Calculated properties

Compound; Space group; System; Functional; Remark; Result; measured
intermetallic SrPtCuGa2; P4/nmm, no. 129; +1% biaxial strain in the (001) plane; r2SCAN+D3(BJ)-ATM; doubtful; density of electronic states g(E) within roughly 0.2 eV on either side of the Fermi level 0.456 states/eV per atom; -
AgZrP2 (silver zirconium phosphide); P4/nmm, no. 129; -; HSE06 hybrid DFT; -; density of electronic states g(E) within roughly 0.2 eV on either side of the Fermi level 0.250 states/eV per atom; -
CsLaPb2O6 (cesium lanthanum lead oxide); P4/mmm, no. 123; -; r2SCAN meta-GGA; -; density of electronic states g(E) within roughly 0.2 eV on either side of the Fermi level 0.217 states/eV per atom; -
Ni3InSnS2 (nickel indium tin sulfide); R-3m, no. 166; +1.5% biaxial strain in the (0001) plane; r2SCAN meta-GGA; -; "density of electronic states g(E) within roughly 0.2 eV on either side of the Fermi level 0.453 states/eV per atom; strain energy 3.268 meV/atom; average in-plane stress (σxx + σyy)/2 (tensile > 0) 2.092 GPa"; -
intermetallic TaRh; P4/mmm, no. 123; -; r2SCAN meta-GGA; -; "density of electronic states g(E) within roughly 0.2 eV on either side of the Fermi level 0.716 states/eV per atom; mean Fermi velocity ⟨vF⟩ 6.551 10⁵ m/s; modulus of rigidity (Hill average) 86.39 GPa; VRH Young's modulus 233.1 GPa; elastic stiffness coefficient c11 410.1 GPa; elastic stiffness coefficient c12 162.4 GPa"; -
intermetallic Ag6ZnGa; P-6m2, no. 187; at 9 GPa; PBEsol+SOC; doubtful: the k-mesh, or the interpolation on it, may be too coarse; density of electronic states g(E) within roughly 0.2 eV on either side of the Fermi level 0.273 states/eV per atom; -
L10 PtNi; -; +4.5% shear strain between [001] and [100]; LDA (VWN); -; "density of electronic states g(E) within roughly 0.2 eV on either side of the Fermi level 1.772 states/eV per atom; mean Fermi velocity ⟨vF⟩ 2.867 10⁵ m/s; spin polarisation in the vicinity of the Fermi level -31.82 %; maximum atom-resolved spin moment 0.584 μB"; unstrained Ni0.5Pt0.5 (alloy, Fm-3m): ordered moment 0.28 μB (for Ni, magnetic diffuse neutron scattering)
HfZrTaS6 (hafnium zirconium tantalum sulfide); R3, no. 146; -; DFT (PBEsol); -; density of electronic states g(E) within roughly 0.2 eV on either side of the Fermi level 0.399 states/eV per atom; -
Fr2PdF5 (francium palladium fluoride); P4/mmm, no. 123; +1% biaxial strain in the (001) plane, other dimensions held; MS-B86bl; -; density of electronic states g(E) within roughly 0.2 eV on either side of the Fermi level 0.072 states/eV per atom; -
Ca6Cd2N; Fm-3m; -1% biaxial strain in the (111) plane; DFT (PBEsol); -; "density of electronic states g(E) within roughly 0.2 eV on either side of the Fermi level 0.846 states/eV per atom; strain energy 1.296 meV/atom; average in-plane stress (σxx + σyy)/2 (tensile > 0) -0.775 GPa"; -
intermetallic La4Fe4AlGa; C2, no. 5; -; HSE06 hybrid DFT; -; "density of electronic states g(E) within roughly 0.2 eV on either side of the Fermi level 0.441 states/eV per atom; spin polarisation in the vicinity of the Fermi level -26.61 %; maximum atom-resolved spin moment 3.090 μB"; -
Nb3ZnIn2; P4/mmm; at 12 GPa; TM; doubtful; density of electronic states g(E) within roughly 0.2 eV on either side of the Fermi level 0.392 states/eV per atom; -
CuAg3Al3; R3m; -; DFT (PBEsol); -; density of electronic states g(E) within roughly 0.2 eV on either side of the Fermi level 0.314 states/eV per atom; -
intermetallic Fe2Co3Ga; C2/m, no. 12; -; DFT (PBEsol); -; "density of electronic states g(E) within roughly 0.2 eV on either side of the Fermi level 0.761 states/eV per atom; spin polarisation in the vicinity of the Fermi level -46.22 %; maximum atom-resolved spin moment 2.538 μB"; -
ZrHf2Se5Te; P3m1, no. 156; -; DFT-LDA; -; density of electronic states g(E) within roughly 0.2 eV on either side of the Fermi level 0.167 states/eV per atom; -
intermetallic V3NbW2Ag2; Pmm2, no. 25; at 3 GPa; DFT-LDA; -; density of electronic states g(E) within roughly 0.2 eV on either side of the Fermi level 1.037 states/eV per atom; -